Simulation summary

Formula; Space group; Case; Functional; Remark; Mean atomic volume [A^3/atom]; lab value
trigonal Co2Al2Si; P-3m1, trigonal; under uniaxial strain of -2% in the [0001] direction; MACE-MPA-0 (machine-learned potential); -; 12.8; -
hexagonal YZrB4; P6/mmm, hexagonal; -; r²SCAN; -; 11.1; -
PtTe; P42/mmc; -; SevenNet-0 (machine-learned potential); doubtful: it relaxed to a cell whose proportions differ from the given one's by over 8%; 26.6; PtTe (P63/mmc): volume 19.93 Å³/atom (diffraction)
monoclinic CaIn2Cl4; C2/m, monoclinic; -; rVV10; -; 29.2; -
trigonal HfSiCSn; P3m1, trigonal; -; r²SCAN; -; 18.8; -
monoclinic Y2Co2RhGe; C2/m, monoclinic; -; r²SCAN; -; 16.2; -
CrHfAs2; P-3m1; +2% biaxial strain in the (0001) plane; HSEsol; -; 18.5; -
rhombohedral Mg3MoO6; R3, rhombohedral; -; OFR2; -; 10.4; -
hexagonal Hf2PdN; P6_3/mmc, hexagonal; -; mBEEF; -; 14.8; -
rhombohedral Zn3In2Te2; R-3m, rhombohedral; -; PBEsol; -; 21.8; -
monoclinic ZrSiP2; Pm, monoclinic; -; r²SCAN; -; 17.0; -
hexagonal SrAg3Si2; P6/mmm, hexagonal; -; SevenNet-0 (machine-learned potential); -; 20.9; -